Computed values

r2SCAN shifted to the HSE06 gap predicts that AgCO2N3 [Pbcm] has an index of refraction for a-polarized light (589 nm) of 1.87, a refractive index nb at 589 nm of 2.18 and a nc(589 nm) of 1.61. r2SCAN+rVV10 gives CrTeBr [P3m1, #156] a rate of change of the band gap with pressure of -60.9 meV/GPa, a calculated hydrostatic deformation potential of the gap (dE_g/dlnV) of 1.36 eV, a calculated V(∂Eg^dir/∂V) of 1.58 eV, a d ln M/d ln V of 0.21 and a bulk modulus −V(∂P/∂V) of 22.4 GPa. r2SCAN+U+rVV10 shifted to the HSE06 gap gives TiCl₃ [C2/m, #12] a principal refractive index at 589 nm (axis inclined 42° to c) of 1.91, a refractive index nb at 589 nm of 1.98 and a refractive index at 589 nm in a direction 24° from the a axis of 2.10. Experimentally, TiCl3 (P63/mcm) has a refractive index of 1.85 (at 700 nm, optical interference during film growth). r2SCAN+rVV10 predicts that KLiZrTe₃ [P2₁/m, #11] has a K 3p orbital occupancy per atom of 6.0, an occupied K 3p band center relative to the valence band maximum of -14.11 eV, a Zr 4d orbital occupancy per atom of 2.7, a Te 5s orbital occupancy per atom of 1.8, an occupied Te 5s band center relative to the valence band maximum of -10.50 eV and a Te 5p orbital occupancy per atom of 4.8.